First-principles data

compound; symmetry; case; theory; remark; result; lab value
OsSb2; Pnnm; +2% uniaxial strain along [100]; optB88-vdW; without LO-TO splitting; highest zone-center phonon 215 cm-1; -
10H-ZnS; No. 186; uniaxial [11-20] strain of -1%; PET-MAD-S 1.6+D3(BJ) (machine-learned potential); -; volume 19.2 Å³/atom; unstrained ZnS (10-layer polytype, P63mc): volume 19.76 Å³/atom (diffraction)
Cs2 O1 S3 Y2; No. 6; -; r²SCAN; -; volume 26.9 Å³/atom; -
K1 La1 O6 Ti2; No. 123; -; PBE0; -; calculated smallest direct gap 4.240 eV; -
ordered Mg₀.₂Cd₀.₄Zn₀.₄O; No. 12; uniaxial [100] strain of -0.75%; GGA-PBE; -; "lattice constant a 9.926 Å; lattice constant b 4.562 Å; lattice constant c 7.110 Å; density 6.620 g/cm³; mean distance to the nearest neighbour 2.144 Å; shortest distance from Zn to its first shell of neighbours 2.126 Å"; -
Mo1 O5 W1; No. 107; -; GGA-PBE; -; "density 4.739 g/cm³; mean distance to the nearest neighbour 1.882 Å; lattice constant a 5.263 Å; lattice constant c 9.103 Å; mean distance from the Mo site to its 5 nearest neighbours 1.904 Å"; -
ordered Mg₀.₄Cd₀.₂Hg₀.₄S; No. 119; -; DFT-LDA; -; electron effective mass 0.13 m_e; -
Ca3SiGe5; R3; -2.4% biaxial strain in the (0001) plane; PBE+D3(BJ); -; "density of states within about 0.2 eV of the Fermi level 0.100 states/eV per atom; energy relative to the unstrained cell 10.95 meV/atom; mean in-plane stress, positive in tension -3.408 GPa"; -
Al1 As1 O3; No. 160; at a pressure of 6 GPa; HSE06@PBE; -; calculated band gap 5.32 eV; -
ordered WSe₁.₅Te₀.₅; No. 156; -; rev-vdW-DF2; -; volume 21.7 Å³/atom; -
TiVO4; Pnc2; -2% uniaxial strain along [001]; r²SCAN; -; calculated band gap 0.00 eV; -
ordered W₀.₈Mo₀.₂C; No. 8; at a pressure of 5 GPa; GGA-PBEsol; -; density of states within about 0.2 eV of the Fermi level 0.159 states/eV per atom; -